Simulation summary

| Formula | Space group | System | Functional | Remark | Result | expt. |
|---|---|---|---|---|---|---|
| Fe₃GaAl₂ | P4/mmm | - | PET-OMat-S (machine-learned potential) | - | enthalpy of formation -0.23 eV atom⁻¹ | - |
| Ag₂CrO₂ | P-3m1 | - | BLYP | - | D(E) averaged from about 0.2 eV below to about 0.2 eV above EF 0.464 states/eV per atom; degree of spin polarisation around EF 87.13 %; highest spin moment of any atom 2.615 μ_B | - |
| Ba2Au3Ga | Pmm2 | - | HSE06 | - | volume per atom 28.6 Å³/atom | - |
| ZnGeSe₃ | R-3 | - | HSE06 | - | enthalpy of formation -0.32 eV atom⁻¹ | - |
| LiHfIrPb | F-43m | - | PBEsol | - | me* 0.25 m_0 | - |
| Ca₂BiTaO₆ | R-3 | - | SevenNet-0 (machine-learned potential) | - | min. optical phonon freq. at Γ (imag. as negative) 83.26 1/cm | - |
| calcium perrhenate | P-3m1 | - | LDA+U | doubtful: it relaxed to a cell whose proportions differ from the given one's by over 8%; without LO-TO splitting | highest optical phonon frequency at Γ 1036 1/cm | - |
| magnesium sulphide | P4₂/mnm | - | PBEsol | - | volume per atom 23.5 Å³/atom | MgS (Fm-3m): volume 17.61 Å³/atom (diffraction) |
| SnPbHgO₂Cl₂ | Cm | - | PBEsol | - | volume per atom 21.2 Å³/atom | - |
| Fe2P-type Pd₂Ge | - | sheared by +3.6% between the [0001] and [11-20] axes | r2SCAN | - | theoretical band gap 0.00 eV | - |
| Mg₂AgGaTe₄ | I-42m | uniaxial ε_[001] = +4.5%, ε⊥ = 0 | HISS | - | theoretical band gap 2.40 eV | - |
| Au₃Sn₆BiSb₂ | C2/m | - | r2SCAN | - | enthalpy of formation -0.02 eV atom⁻¹ | - |
| L12 Ag₃In | - | sheared by +2.25% between the [001] and [110] axes | PBEsol | - | D(E) averaged from about 0.2 eV below to about 0.2 eV above EF 0.295 states/eV per atom; avg. Fermi velocity vF 12.18 10⁵ m/s; shear stress 0.501 GPa | - |
| CrB-type yttrium monosilicide | - | uniaxial ε_[010] = -4.5%, ε⊥ = 0 | PBEsol | - | min. optical phonon freq. at Γ (imag. as negative) 159.8 1/cm | - |
| LuScGe₂O₇ | C2 | - | r2SCAN | - | min. optical phonon freq. at Γ (imag. as negative) 82.22 1/cm | - |
| AGSe | P-4m2 | +0.8% strain applied along the [110] axis | LAK | - | volume per atom 26.3 Å³/atom | unstrained AgGaSe2 (I-42d): volume 24.42 Å³/atom (diffraction) |
| Pb₄CdSTe₄ | R-3m | - | MS-PBEl | doubtful: it includes the strain energy of another functional's geometry | enthalpy of formation -0.36 eV atom⁻¹ | - |
| beta-tellurium trioxide | - | uniaxial ε_[0001] = +1.6%, ε⊥ = 0 | HSE06 | - | theoretical minimum direct band gap 2.721 eV | - |
| ScCoAgZn | Imm2 | - | HSE12s | - | theoretical band gap 0.00 eV | - |
| SnGe₃SeTe₃ | Pm | biaxial ε∥ = -0.5%, (001) plane | HISS | - | theoretical band gap 0.68 eV | - |
| TaWGeSi3 | P4mm | +1.6% biaxial strain in the (100) plane, other dimensions held | PET-MAD-S 1.6 (machine-learned potential) | without LO-TO splitting | highest optical phonon frequency at Γ 343 1/cm | - |
| NaZn₂AlS₄ | I-42m | - | PBEsol | - | bulk modulus K 62 GPa | - |
| CsPdH₃ | P6₃/mmc | - | PBEsol+DMFT | - | long-time d-shell moment in the paramagnet (maximum over sites) 0.011 μ_B; max. d-shell μ_inst 0.730 μ_B; m*/m_band 1.014 | - |
| Cs₅AgCl₄ | I4/mmm | -1.6% strain applied along the [001] axis | PBEsol | - | min. optical phonon freq. at Γ (imag. as negative) 14.40 1/cm | - |